DFT results

A 2D form of beta-InSe (1 layer thick) was studied in LDA, where its calculated direct gap E$_{g}$,dir equals 1.772 eV. In experiments on InSe (P63/mmc), the band gap is 1.34 eV (as the energy of the lowest free exciton, at 17 K, by optical absorption, on a single crystal).

Within PBEsol, wolframite-type ScTaO4 [P2/c] is found to have a calculated direct gap E$_{g}$,dir of 4.067 eV.

orthorhombic Hf1 O4 Si1 [Cmmm] was studied in HSE06@PBE, where its calculated direct gap E$_{g}$,dir equals 3.737 eV.

A 2D form of monoclinic ordered Hf$_{0.5}$Zr$_{0.5}$Se$_{2}$ [P2$_{1}$/m] (2L) was studied in HSE03, where its calculated direct gap E$_{g}$,dir equals 0.814 eV.

AgTaS3 [Pnma] was studied in HSE06@PBE, where its calculated direct gap E$_{g}$,dir equals 1.397 eV.

The (001) surface of alpha-cristobalite SiO2 [P41212] (5.3 Å film) was studied in WC, where its calculated direct gap E$_{g}$,dir equals 3.666 eV. As measured, bulk SiO2 (P42/mnm) has an optical gap of 8.75 eV (single crystal, 290 K, optical absorption threshold).

The (100) surface of AlSc4N5 [I4/m] (6.9 Å film) was studied in PBEsol, where its calculated direct gap E$_{g}$,dir equals 1.188 eV.

Within HSE06@PBE, MgZn3O4 [P3m1] is found to have a calculated direct gap E$_{g}$,dir of 2.883 eV. Experimentally, MgZn3O4 (alloy, P63mc) has a band gap of 3.83 eV (film, optical absorption).

GaAl4As5 [Imm2] was studied in PBEsol, where its calculated direct gap E$_{g}$,dir equals 1.387 eV.

The (100) surface of matlockite-type SrFBr [P4/nmm] (4.2 Å film) was studied in PBE, where its calculated direct gap E$_{g}$,dir equals 4.763 eV.

The (11$\bar{2}$0) surface plane of rhombohedral Na1 S2 Yb1 [R$\bar{3}$m] (5.9 Å thick layer) was studied in HSEsol (remark: 4f levels left out), where its calculated direct gap E$_{g}$,dir equals 2.741 eV.

Within rVV10, a sheet of tetradymite-type Sb2SeTe2 [R-3m] (3 layers) is found to have a calculated direct gap E$_{g}$,dir of 0.276 eV. As measured, bulk Sb2SeTe2 (R-3m) has a band gap of 0.34 eV (296 K, optical transmission).